HISS gives CoIr3 (space group #139) (using the CoPt3 cell parameters) a net spin moment of 0.73 μB/atom.
LDA+U gives Na2FeGeS4 (space group #5) (UUD spin structure) a net spin moment of 0.17 μB/atom.
SOGGA11 predicts that TiHf2NbO8 (space group #21) has a net spin moment of 0.05 μB/atom.
r2SCAN+rVV10 gives H4CuO2Cl2 (space group #53) (P = 5 GPa) a net spin moment of 0.11 μB/atom.
PBEsol predicts that V4IrNi3 (space group #166) (P = 1.5 GPa) has a net spin moment of 0.14 μB/atom.
LDA (VWN) predicts that NiCu (space group #221) has a net spin moment of 0.06 μB/atom.
N12 gives CoNi3Fe2 (space group #156) a net spin moment of 1.36 μB/atom.
BEEF-vdW gives UAu2Sn (space group #166) a net spin moment of 0.00 μB/atom.
HSE06 predicts that Ca2MnS3 (space group #164) (remark: not the ground state) has a net spin moment of 0.83 μB/atom.
SOGGA predicts that MnIrCoSn (space group F-43m) has a net spin moment of 1.25 μB/atom.
WC predicts that fct FePt (P = 8 GPa) has a net spin moment of 1.58 μB/atom. In the lab, FePt (P4/mmm) at ambient pressure shows a net moment of 1.7 μB/atom.
r2SCAN predicts that Y2Co4SiGe (space group Amm2) (spins alternating (010) planes) has a net spin moment of 0.00 μB/atom.
r2SCAN gives Mn5In2Al (space group #139) (remark: doubtful: it relaxed to a cell whose proportions differ from the given one's by over 8%) a net spin moment of 2.27 μB/atom.
WC predicts that Sc2CrPd9 (space group P4/mmm) has a net spin moment of 0.20 μB/atom.
LDA predicts that Ba2CoMoO6 (space group Fm-3m) has a net spin moment of 0.30 μB/atom.
PBEsol+SOC predicts that TlNiAlF6 (space group #149) has a net spin moment of 0.22 μB/atom.